PET-OMat-S (machine-learned potential) gives Fe3Mn2Pt4Ni3 in P2/m, monoclinic (remark: not the ground state) a bulk modulus K of 135 GPa. PBEsol predicts that Na2VS2F in C2/m, monoclinic (+2.25% [010]/[100] shear strain) (remark: doubtful: the result may have an error that comes from the set-up or the analysis) has a max. atomic spin moment ms of 1.414 μ_B. rev-vdW-DF2 predicts that BaIn2O4 in R-3m, rhombohedral has a bulk modulus K of 90 GPa. r2SCAN gives RbHg2AlTe4 in I222, orthorhombic a reciprocal of the direction-averaged inverse hole effective mass of 0.965 m₀, a Hill shear modulus of 8.20 GPa, a Young's modulus (Voigt–Reuss–Hill average) of 20.67 GPa, a VRH Poisson's ratio of 0.260 and a vL (polycrystal) of 2.130 km/s. HSE06 predicts that InP3N4 in Cm, monoclinic has a calculated band gap Eg of 0.00 eV. vdW-DF2 predicts that β-GaS has a calculated minimum direct band gap of 1.659 eV. As measured, it has a smallest direct gap of 3.05 eV. AM05 gives Ta2W3 in R-3m, rhombohedral (-4.5% axial strain in the [0001] direction) a calculated band gap Eg of 0.00 eV. r2SCAN gives BaNiF6 in R-3m, rhombohedral ((0001) in-plane biaxial strain of +1.5%) an average volume per atom of 13.7 A^3/atom. rev-vdW-DF2 gives CClN in Pmmn (on the lattice of CBrN) (remark: doubtful) a reciprocal of the direction-averaged inverse hole effective mass of 4.345 m₀. GFN1-xTB (tight binding) gives 4H-SiC (+3.6% [1-100]/[0001] shear strain) (remark: doubtful) an average electron effective mass of 0.54 m₀. When unstrained SiC (4H, P63mc) is measured, the electron mass is 0.36 m_e (300 K). MS-B86bl predicts that Ru2NiCu2Al5 in Cm, monoclinic has a density of electronic states g(E) within roughly 0.2 eV on either side of the Fermi level of 0.418 states/eV per atom. PBEsol gives Lu2Cu2SrPbS6 in Amm2, orthorhombic a reciprocal of the direction-averaged inverse hole effective mass of 1.151 m₀. r2SCAN predicts that BaSrPBr in R3m, rhombohedral has an average volume per atom of 34.7 A^3/atom. AM05 predicts that IrSn8 in P-62m, hexagonal has an average volume per atom of 25.0 A^3/atom. PET-OMat-S (machine-learned potential) predicts that La2CoIn8 in P4/mmm has a stiffness matrix element C44 of 29.39 GPa, a VRH Poisson's ratio of 0.270, a vL (polycrystal) of 3.602 km/s, an aggregate shear-wave velocity VS of 2.023 km/s and a Debye temperature from elastic constants of 228.3 K. LAK predicts that TaW3 in Immm, orthorhombic has a density of electronic states g(E) within roughly 0.2 eV on either side of the Fermi level of 0.340 states/eV per atom and a Fermi velocity averaged over the Fermi surface of 7.699 10⁵ m/s.